Within LMBJ, SnTe [Pnma] is found to have a computed maximum bandgap in the neighbourhood of the Fermi energy of 0.442 eV and a computed highest occupied to lowest unoccupied eigenvalue gap of 0.442 eV. Measurements on SnTe (phase not stated) find a band gap of 0.3 eV (4.2 K, direct, band order inverted at L).

Pb4S3Se [P2/m] was studied in HSE06, where its computed maximum bandgap in the neighbourhood of the Fermi energy equals 0.733 eV and its computed highest occupied to lowest unoccupied eigenvalue gap equals 0.733 eV.

Within DD-RSH-CAM, Sc substituting for Cu in CuSiO3 [Pmma] (25% Sc) (remark: not the ground state; doubtful) is found to have a computed maximum bandgap in the neighbourhood of the Fermi energy of 3.865 eV. Experiment gives undoped CuSiO3 (dehydrated dioptase, R-3) a band gap of 3.52 eV (powder, 300 K, UV-VIS reflectance).

Sb4SSe3Te2 [Cm] was studied in vdW-DF-C09, where its computed maximum bandgap in the neighbourhood of the Fermi energy equals 0.436 eV and its computed highest occupied to lowest unoccupied eigenvalue gap equals 0.436 eV.

Within LDA, the neutral Cl_i defect in rock salt NaCl (32 atoms per supercell) is found to have a computed maximum bandgap in the neighbourhood of the Fermi energy of 2.952 eV and a computed highest occupied to lowest unoccupied eigenvalue gap of 0.668 eV. Measurements on undoped NaCl (NaCl structure, Fm-3m) find a band gap of 8.6 eV.

Within r2SCAN+D4, In2SeS [P3m1] is found to have a computed maximum bandgap in the neighbourhood of the Fermi energy of 0.949 eV and a computed highest occupied to lowest unoccupied eigenvalue gap of 0.949 eV.

Within r2SCAN+D3(BJ)-ATM, Ge substituting for Mg in MgVO3 [Cmcm] (1 in 8) is found to have a computed maximum bandgap in the neighbourhood of the Fermi energy of 1.548 eV and a computed highest occupied to lowest unoccupied eigenvalue gap of 1.548 eV.

Mg2Zn5O7 [Immm] was studied in HSE06, where its computed maximum bandgap in the neighbourhood of the Fermi energy equals 3.414 eV and its computed highest occupied to lowest unoccupied eigenvalue gap equals 3.414 eV.

Within r2SCAN, the Y_Nb defect in rhombohedral LiNbO3 [R3c] (1 out of 8) is found to have a computed maximum bandgap in the neighbourhood of the Fermi energy of 2.537 eV and a computed highest occupied to lowest unoccupied eigenvalue gap of 0.822 eV. As measured, undoped LiNbO3 (ferroelectric, R3c) has an optical gap of 3.78 eV (direct, optical absorption).

Within PBEsol, Mg5NiO6 [C2/m] is found to have a computed maximum bandgap in the neighbourhood of the Fermi energy of 1.430 eV and a computed highest occupied to lowest unoccupied eigenvalue gap of 1.430 eV.

Cl substituting for O (next to 3 Lu) in La2LuScO6 [P-6m2] (1 in 24) was studied in HSE06 (remark: doubtful: the cell, or its vacuum, may be too small for this result), where its computed maximum bandgap in the neighbourhood of the Fermi energy equals 2.325 eV and its computed highest occupied to lowest unoccupied eigenvalue gap equals 1.859 eV.

Within HSE06, K3CuC4N4 [R3c] is found to have a computed maximum bandgap in the neighbourhood of the Fermi energy of 5.634 eV and a computed highest occupied to lowest unoccupied eigenvalue gap of 5.634 eV.

Within HSE06, a neutral Tl-on-Y antisite in NaYTl2Cl6 [R-3] (40-atom cell) is found to have a computed maximum bandgap in the neighbourhood of the Fermi energy of 3.594 eV and a computed highest occupied to lowest unoccupied eigenvalue gap of 3.594 eV.

Within GW (G0W0 from r2SCAN), AgCd2GaS4 [Pmn21] is found to have a computed maximum bandgap in the neighbourhood of the Fermi energy of 2.007 eV and a computed highest occupied to lowest unoccupied eigenvalue gap of 2.007 eV. In the lab, it shows a band gap of 2.28 eV (single crystal, 297 K, optical absorption edge).

Within LC-ωPBE+SOC, the neutral Mg_Pb defect (next to 3 S and 3 Se) in Mg2Pb3S4Se [C2/m] (30 atoms per supercell) is found to have a computed maximum bandgap in the neighbourhood of the Fermi energy of 5.110 eV and a computed highest occupied to lowest unoccupied eigenvalue gap of 5.110 eV.

Within HSE06, the In_Hg defect in Cu2HgSiSTe3 [Cm] (1 out of 4) is found to have a computed maximum bandgap in the neighbourhood of the Fermi energy of 0.340 eV and a computed highest occupied to lowest unoccupied eigenvalue gap of 0.000 eV.